1. beta-LiAsSe2, (010) surface: r2SCAN+rVV10 (remark: a learned potential puts a cut that couldn't be used 0.06 J/m² lower) EA (semi-local DFT) 4.49 eV, semilocal IP 5.11 eV
2. AlPO4 (P21), (10-1) surface: r²SCAN EA (semi-local DFT) 2.24 eV, semilocal IP 8.45 eV
3. Tl2Zr(BO3)2 (R-3m), (0001) surface: r2SCAN+rVV10 EA (semi-local DFT) 1.24 eV, semilocal IP 5.19 eV
4. MgZrO3 (magnesium zirconium oxide) (R3c), (11-20) surface: r²SCAN EA (semi-local DFT) 2.11 eV, semilocal IP 7.42 eV
5. Zn2Si2AsP3 (C2), (11-1) surface: r2SCAN+rVV10 (remark: about 0.5 eV less on a face of like energy) EA (semi-local DFT) 4.09 eV, semilocal IP 5.51 eV
6. Li4CrO5 (lithium chromium oxide) (C2/c), (20-1) surface: r2SCAN+rVV10 (remark: about 1.1 eV less on a face of like energy) EA (semi-local DFT) 5.03 eV, semilocal IP 6.49 eV
7. LaY3O6 (lanthanum yttrium oxide) (Ia-3), (111) surface: r²SCAN EA (semi-local DFT) 1.19 eV, semilocal IP 5.75 eV
8. Tl2SnCl4F2 (C2/m), (110) surface: r2SCAN+rVV10 EA (semi-local DFT) 3.86 eV, semilocal IP 7.90 eV
9. CsNaTe (P4/nmm), (001) surface: r2SCAN+rVV10 EA (semi-local DFT) 0.22 eV, semilocal IP 2.95 eV
10. α-Ga4GeO8, (20-1) surface: r2SCAN+rVV10 EA (semi-local DFT) 6.12 eV, semilocal IP 9.21 eV
11. Sr2Cu2CoO2S2 (I4/mmm), (105) surface: r2SCAN+rVV10 (remark: about 0.5 eV less on a face of like energy) EA (semi-local DFT) 2.42 eV, semilocal IP 3.77 eV
12. thortveitite-type Cd2V2O7, (110) surface: r²SCAN EA (semi-local DFT) 4.45 eV, semilocal IP 7.43 eV
13. Ra3Nb4O13 (radium niobium oxide) (C2/c), (100) surface: r²SCAN EA (semi-local DFT) 1.48 eV, semilocal IP 6.05 eV
14. Sr(SCN)2 (C2/c), (100) surface: r²SCAN EA (semi-local DFT) 2.56 eV, semilocal IP 6.81 eV
15. CaZn4O5 (P3m1), (11-20) surface: r2SCAN+rVV10 EA (semi-local DFT) 3.70 eV, semilocal IP 4.51 eV
16. Ga7AlAs8 (gallium aluminum arsenide) (F-43m), (110) surface: r2SCAN+rVV10 EA (semi-local DFT) 3.88 eV, semilocal IP 5.19 eV
17. MgCdTe2 (magnesium cadmium telluride) (P-4m2), (100) surface: r2SCAN+rVV10 EA (semi-local DFT) 3.83 eV, semilocal IP 5.85 eV
18. β-AgVO3 (Cm), (100) surface: r2SCAN+rVV10 EA (semi-local DFT) 4.98 eV, semilocal IP 6.64 eV
19. zinc-blende CdTe (F-43m), (110) surface: r2SCAN+rVV10 EA (semi-local DFT) 4.33 eV, semilocal IP 5.51 eV [measured: ionisation energy 5.79 eV (single crystal, (110) face, 1x1 surface); CdTe (F-43m): electron affinity 4.28 eV]
20. pyrochlore Sc2Si2O7 (Fd-3m), (110) surface: r2SCAN+rVV10 EA (semi-local DFT) 2.51 eV, semilocal IP 6.85 eV
21. Zn4Se3S (R3m), (10-116) surface: r2SCAN+rVV10 EA (semi-local DFT) 4.02 eV, semilocal IP 5.94 eV
22. Cu3VO4 (copper vanadium oxide) (I-42m), (100) surface: r2SCAN+rVV10 (remark: a learned potential puts a cut that couldn't be used 0.29 J/m² lower; the crystal distorts in a learned potential) EA (semi-local DFT) 5.54 eV, semilocal IP 5.94 eV
23. Tl2Mg(CO3)2 (R-3), (0001) surface: r2SCAN+rVV10 EA (semi-local DFT) 2.18 eV, semilocal IP 5.05 eV
24. BaSiO3 (P21/c), (100) surface: r²SCAN (remark: about 1.4 eV less on a face of like energy) EA (semi-local DFT) 1.07 eV, semilocal IP 6.56 eV
25. HfZr3O8 (hafnium zirconium oxide) (I-42m), (112) surface: r²SCAN EA (semi-local DFT) 2.81 eV, semilocal IP 7.55 eV
26. Bi3AsTe6 (R3m), (0001) surface: r2SCAN+rVV10 EA (semi-local DFT) 4.61 eV, semilocal IP 5.08 eV
27. LaAsO3 (P21/m), (11-1) surface: r2SCAN+rVV10 EA (semi-local DFT) 2.49 eV, semilocal IP 5.63 eV
28. corundum-type Mg4Nb2O9, (0001) surface: r²SCAN (remark: about 1.6 eV more on a face of like energy) EA (semi-local DFT) 1.42 eV, semilocal IP 5.68 eV
29. AlSiTe (R-3m), (0001) surface: r2SCAN+rVV10 EA (semi-local DFT) 3.54 eV, semilocal IP 4.48 eV
30. Cs2AgScCl6 (cesium silver scandium chloride) (Fm-3m), (111) surface: r2SCAN+rVV10 (remark: about 0.8 eV less on a face of like energy) EA (semi-local DFT) 2.69 eV, semilocal IP 6.27 eV
31. LiBiS2 (lithium bismuth sulfide) (R-3m), (10-14) surface: r2SCAN+rVV10 EA (semi-local DFT) 3.17 eV, semilocal IP 4.88 eV
32. Na2ZnS2 (sodium zinc sulfide) (Ibam), (010) surface: r2SCAN+rVV10 EA (semi-local DFT) 1.81 eV, semilocal IP 4.90 eV